With PBE+D3, we obtain for rock salt EuSe an isotropic shear modulus of 35.0 GPa, a Young's modulus (isotropic average) of 84.7 GPa, an isotropic Poisson's ratio of 0.209, an elastic constant C11 of 136 GPa, an elastic constant C12 of 5.1 GPa and an elastic constant C13 of 5.1 GPa. Measurements on it find a C11 of 116 GPa (cubic, 77 K) and a C12 of 12 GPa (cubic, 77 K). With rVV10, we obtain for B1 CaSe an isotropic shear modulus of 33.7 GPa, a Young's modulus (isotropic average) of 82.6 GPa, an isotropic Poisson's ratio of 0.226, an elastic constant C11 of 112 GPa, an elastic constant C12 of 19.4 GPa and an elastic constant C13 of 19.4 GPa. With vdW-DF-cx, we obtain for Mg10Si3O14(OH)4 in No. 34 an isotropic shear modulus of 92.0 GPa, a Young's modulus (isotropic average) of 227 GPa, an isotropic Poisson's ratio of 0.231, an elastic constant C11 of 262 GPa, an elastic constant C12 of 64.5 GPa and an elastic constant C13 of 88.1 GPa. When Mg10Si3O14(OH)4 (superhydrous B, Pnnm) is measured, the shear modulus is 96.99 GPa (Hill average of single-crystal elastic constants) and the Poisson's ratio is 0.24 (Hill average of single-crystal elastic constants). Calculations on H-phase Ti2AlN with r2SCAN+D4 yield an isotropic shear modulus of 133 GPa, a Young's modulus (isotropic average) of 316 GPa, an isotropic Poisson's ratio of 0.191, an elastic constant C11 of 345 GPa, an elastic constant C12 of 73.5 GPa and an elastic constant C13 of 95.2 GPa. In the lab, it shows a shear modulus of 112 GPa (ultrasonic pulse echo), a Young's modulus of 285 GPa (polycrystal, resonant ultrasound spectroscopy) and a Poisson's ratio of 0.18 (MAX phase, hexagonal). Calculations on Er in P63/mmc with BEEF-vdW yield an isotropic shear modulus of 30.2 GPa, a Young's modulus (isotropic average) of 74.5 GPa, an isotropic Poisson's ratio of 0.234, an elastic constant C11 of 87.2 GPa, an elastic constant C12 of 27.9 GPa and an elastic constant C13 of 24.4 GPa. Experiment gives Er (P63/mmc) a shear modulus of 30 GPa (298 K), a Young's modulus of 74.75 GPa, a Poisson's ratio of 0.25 (hcp), a C11 of 84.1 GPa (295 K, measured values compiled by Hearmon), a C12 of 30.5 GPa (hcp, single crystal, 298 K) and a C13 of 22.7 GPa (hcp, single crystal, 298 K). Calculations on orthorhombic LaGaO3 with r2SCAN+D4 yield an isotropic shear modulus of 90.3 GPa, a Young's modulus (isotropic average) of 233 GPa, an isotropic Poisson's ratio of 0.289, an elastic constant C11 of 298 GPa, an elastic constant C12 of 109 GPa and an elastic constant C13 of 116 GPa. With vdW-DF-cx, we obtain for rock salt PbSe an isotropic shear modulus of 29.8 GPa, a Young's modulus (isotropic average) of 75.6 GPa, an isotropic Poisson's ratio of 0.268, an elastic constant C11 of 142 GPa, an elastic constant C12 of 10.3 GPa and an elastic constant C13 of 10.3 GPa. Experimentally, PbSe (Fm-3m) has a shear modulus of 25.3 GPa (rock salt, ultrasonic sound velocity), a Young's modulus of 64.3 GPa (polycrystal, PECS sintered, resonant ultrasound spectroscopy), a Poisson's ratio of 0.29 (rock salt, ultrasonic sound velocity), a C11 of 124 GPa (cubic) and a C12 of 19 GPa (300 K). Calculations on kosmochlor (NaCrSi2O6) with AM05 yield an isotropic shear modulus of 72.7 GPa, a Young's modulus (isotropic average) of 182 GPa, an isotropic Poisson's ratio of 0.252, an elastic constant C11 of 209 GPa, an elastic constant C12 of 87.6 GPa and an elastic constant C13 of 56.3 GPa.